DFT results

compound  symmetry  system  method  remark  result  experiment
LuSi2  P6/mmm  (11-20) surface, 10.2 Å film  DFT (PBE)  -  nearest-neighbor distance averaged over all atoms 2.543 Å; separation of the film's two opposite outermost atomic planes 8.216 Å; shortest interatomic distance d$_{min}$ 2.328 Å  -
cubic Laves phase LuAl2  Fd-3m  Ca substituting for Lu, 1 in 8  DFT (PBEsol)  -  DOS within ~0.4 eV of E$_F$ 0.495 states/eV per atom  -
romarchite (SnO)  -  atomically thin sheet, 1-layer slab  PBE+D3(BJ)  -  cleavage energy 0.55 J/m^2  -
orthorhombic cobalt nickel germanide CoNiGe$_2$  Pmc2$_1$, no. 26  +2% biaxial strain in the (100) plane, indexed on the ordered cell  DFT (PBE)  -  DOS within ~0.4 eV of E$_F$ 0.453 states/eV per atom  -
rhombohedral Li$_6$SbBi  R$\bar{3}$m, no. 166  Sn-on-Bi substitution (Sn$_\text{Bi}$), biaxially strained by -0.5% in the (0001) plane ({111} in cubic notation), substituted fraction 1/4  DFT (PBE)  doubtful: it includes the strain energy of another functional's geometry  energy of substitution 0.69 eV  -
monoclinic mercury aluminum indium selenide Hg$_2$Al$_3$InSe$_8$  C2, no. 5  -  PET-OMAD-S (machine-learned potential)  -  G$_{VRH}$ 19.31 GPa; VRH Young's modulus 48.48 GPa; maximum phonon frequency at Γ (simulation cell) 380.0 1/cm; mixing enthalpy with respect to I$\bar{4}$ HgIn$_2$Se$_4$ and I$\bar{4}$ HgAl$_2$Se$_4$ 1.718 meV/atom  -
orthorhombic tungsten molybdenum selenide WMoSe$_4$  Pmmn, no. 59  atomically thin sheet, 3 layers thick  DFT (PBEsol)  -  computed minimum direct band gap 1.181 eV  bulk WMoSe4 (alloy, P63/mmc): smallest direct gap 1.56 eV (optical absorption at room temperature)
monoclinic Al$_5$PSb$_3$As  Cm, no. 8  -  revPBE+D3(BJ)  doubtful: it includes the strain energy of another functional's geometry  mixing enthalpy with respect to Imm2 Al$_5$PAs$_4$ and Imm2 Al$_5$PSb$_4$ 9.897 meV/atom  -
zinc-blende MgSe  F-43m  -  MACE-MPA-0 (machine-learned potential)  -  volume 27.1 Å^3/atom  -
hexagonal Be-Ga compound Be$_3$Ga  P$\bar{6}$m2, no. 187  -  r2SCAN meta-GGA  -  volume 11.1 Å^3/atom  -
zinc-blende SiGe  -  (110)-oriented surface, 5.9 Å thick hydrogen-passivated film  DFT-LDA  -  VBM depth below vacuum 4.71 eV  -
trigonal Ge$_3$Si$_3$C$_2$  P3m1, no. 156  Al-on-Ge substitution (Al$_\text{Ge}$) (next to 1 Ge and 3 Si), substitution level 1/12  DFT (PBE)  -  DOS within ~0.4 eV of E$_F$ 0.166 states/eV per atom  -
HfSSe  Pm  neutral Hf interstitial, 24-atom cell, from the pure elements  PET-OMat-S+D3(BJ) (machine-learned potential)  -  formation energy E$_f$ -1.49 eV  -
tetragonal Co-Rh compound CoRh  P4/mmm, no. 123  (110)-oriented surface, film thickness 7.5 Å  DFT (PBE)  -  surface formation energy 2.34 J/m^2  -
Th3Si2  P4/mbm  (101) surface, 7.3 Å film  r²SCAN+SOC  doubtful: it includes the strain energy of another functional's geometry  surface formation energy 1.59 J/m^2  -
2H-GaS  -  atomically thin sheet, 1-layer slab  SevenNet-0 (machine-learned potential)  doubtful: it includes the strain energy of another functional's geometry  enthalpy of formation -0.65 eV per atom  -
Ta3NbP4  C2  -  DFT (PBEsol)  -  volume 15.5 Å^3/atom  -
zinc-blende AlP  -  (110)-oriented surface, film thickness 11.6 Å  r²SCAN+D3(BJ)  doubtful: it includes the strain energy of another functional's geometry  surface formation energy 1.20 J/m^2  -
B-type Sc2O3  C2/m  neutral O vacancy (site 4 of 5), 30-atom cell, O-rich  DFT (PBE)  -  formation energy E$_f$ 5.96 eV  -
hexagonal BP  P6$_3$/mmc, no. 194  atomically thin sheet, 4 layers thick  DFT-LDA  -  VBM depth below vacuum 5.38 eV  -
monoclinic Si$_2$CGe  Cm, no. 8  Bi-on-Ge substitution (Bi$_\text{Ge}$) (site 3 of 4), substitution level 1/8  r2SCAN meta-GGA  doubtful: it includes the strain energy of another functional's geometry  energy of substitution 2.29 eV  -
CuPt-ordered Ga$_2$PAs  R3m, no. 160  neutral As-site vacancy (V$_\text{As}$), cell size N$_{atoms}$ = 28  WC  -  computed E$_{LUMO}$ − E$_{HOMO}$ 0.000 eV  -
tetragonal HfZrGeTiO$_8$  I$\bar{4}$, no. 82  Bi-on-Hf substitution (Bi$_\text{Hf}$), substitution level 1/4  r2SCAN meta-GGA  doubtful: it includes the strain energy of another functional's geometry  energy of substitution 8.99 eV  -
rutile TiO$_2$  P4$_2$/mnm, no. 136  at a (001) biaxial strain of -1.2%  DFT (PBEsol)  -  length of lattice vector a 4.539 Å; lattice parameter c 2.967 Å  unstrained TiO2 (rutile, P42/mnm): a = 4.594, c = 2.962 Å